Q: What does MACE-MPA-0 (machine-learned potential) give for tetragonal TiPt₂ (space group I4₁/amd)?
A: The atomic volume is 15.5 A^3/atom.

Task: estimate the r²SCAN result for tetragonal Ba₂LiAg₃Sn₄ (space group P-4m2).
Answer: atomic volume 26.8 A^3/atom

Q: What does PET-MAD-S 1.6 (machine-learned potential) give for tetragonal Sc₂Sn (space group P4/nmm)?
A: The atomic volume is 24.1 A^3/atom.

Q: What does PET-MAD-S 1.6 (machine-learned potential) give for TlAt (space group Fm-3m)?
A: The atomic volume is 46.8 A^3/atom.

Task: estimate the r²SCAN result for trigonal CoTiN₂ (space group P3m1).
Answer: atomic volume 9.7 A^3/atom

Task: estimate the PBEsol result for monoclinic Sn₇Si (space group Cm).
Answer: atomic volume 32.5 A^3/atom

Q: What does SevenNet-l3i5 (machine-learned potential) give for hexagonal HoSH (space group P-6m2)?
A: The atomic volume is 14.9 A^3/atom.

Task: estimate the PBEsol+D3(BJ) result for C24H12B2N4S4 (space group P-1).
Answer: atomic volume 11.5 A^3/atom
In the lab, it shows a volume of 12.65 Å³/atom (173 K, diffraction).